Calculated properties

## AgZn2AlS4 (#121)
r²SCAN results
density: 4.012 g/cm³
mean distance to the nearest neighbour: 2.314 Å
lattice constant a: 5.538 Å
lattice constant c: 10.63 Å
mean distance from S to its 4 nearest neighbours: 2.370 Å

## CsK2F3 (#164)
r²SCAN results
density: 3.471 g/cm³
mean distance to the nearest neighbour: 2.738 Å
lattice constant a: 3.920 Å
lattice constant c: 9.638 Å
mean distance from the F site to its 6 nearest neighbours: 2.780 Å

## LaAu (Cmcm)
r²SCAN results
density: 10.06 g/cm³
mean distance to the nearest neighbour: 3.155 Å
lattice constant a: 3.999 Å
lattice constant b: 11.54 Å
lattice constant c: 4.808 Å
mean distance from the Au site to its 9 nearest neighbours: 3.186 Å
experiment: a = 3.95, b = 11.2, c = 4.78 Å (on the paper's own axes)

## Y3ScHf4Ag4 (#8)
r²SCAN results
density: 8.918 g/cm³
mean distance to the nearest neighbour: 2.988 Å
lattice constant a: 6.705 Å
lattice constant b: 10.14 Å
lattice constant c: 8.154 Å
β of the conventional cell: 101.9 °

## TiAg3 (I4/mmm)
r²SCAN results
density: 9.054 g/cm³
mean distance to the nearest neighbour: 2.866 Å
mean distance from Ag to its 12 nearest neighbours: 2.889 Å

## Na2AcLaSe4 (#10)
r²SCAN results
density: 5.100 g/cm³
mean distance to the nearest neighbour: 3.065 Å
lattice constant a: 7.398 Å
lattice constant b: 4.439 Å
lattice constant c: 7.692 Å
β of the conventional cell: 110.3 °

## Rb (I4/mmm)
r²SCAN results
density: 1.501 g/cm³
mean distance to the nearest neighbour: 4.971 Å
lattice constant c: 5.645 Å
shortest distance from Rb to another atom: 4.971 Å
experiment: Rb (cubic, Im-3m): density 1.53 g/cm³

## Na2RuZnC6N6 (#225)
HSE results
density: 2.059 g/cm³
mean distance to the nearest neighbour: 1.605 Å
lattice constant a: 10.59 Å
mean distance from the Na site to its 24 nearest neighbours: 3.791 Å

## In2PSb (#8)
HSE results
density: 5.288 g/cm³
mean distance to the nearest neighbour: 2.627 Å
lattice constant a: 14.55 Å
lattice constant b: 4.395 Å
lattice constant c: 7.629 Å
β of the conventional cell: 100.1 °

## Sn3Si5 (#215)
r²SCAN results
density: 4.081 g/cm³
mean distance to the nearest neighbour: 2.476 Å
lattice constant a: 5.868 Å
mean distance from the Si site to its 4 nearest neighbours: 2.516 Å

## GeSi2 (#70)
GGA-PBEsol results
density: 4.465 g/cm³
mean distance to the nearest neighbour: 2.590 Å
lattice constant a: 5.259 Å
lattice constant b: 7.950 Å
lattice constant c: 9.165 Å
mean distance from the Ge site to its 10 nearest neighbours: 2.805 Å

## SrAgO2 (#12)
r²SCAN results
density: 6.127 g/cm³
mean distance to the nearest neighbour: 2.172 Å
lattice constant a: 7.231 Å
lattice constant b: 9.510 Å
lattice constant c: 3.587 Å
β of the conventional cell: 90.76 °

## In3GaAl3As7 (#160)
r²SCAN results
density: 4.802 g/cm³
mean distance to the nearest neighbour: 2.501 Å
lattice constant a: 4.140 Å
lattice constant c: 71.25 Å
mean distance from the As site to its 4 nearest neighbours: 2.540 Å

## BePb4S5 (#71)
r²SCAN results
density: 6.932 g/cm³
mean distance to the nearest neighbour: 2.697 Å
lattice constant a: 3.849 Å
lattice constant b: 5.882 Å
lattice constant c: 21.12 Å
mean distance from the Be site to its 6 nearest neighbours: 2.616 Å

## Ge2O (#164)
r²SCAN results
density: 5.977 g/cm³
mean distance to the nearest neighbour: 2.285 Å
lattice constant a: 2.872 Å
lattice constant c: 6.273 Å
mean distance from the Ge site to its 3 nearest neighbours: 2.285 Å

## ScZr4Sn (#65)
r²SCAN results
density: 6.379 g/cm³
mean distance to the nearest neighbour: 3.081 Å
lattice constant a: 4.396 Å
lattice constant b: 14.50 Å
lattice constant c: 4.318 Å
mean distance from the Sn site to its 12 nearest neighbours: 3.221 Å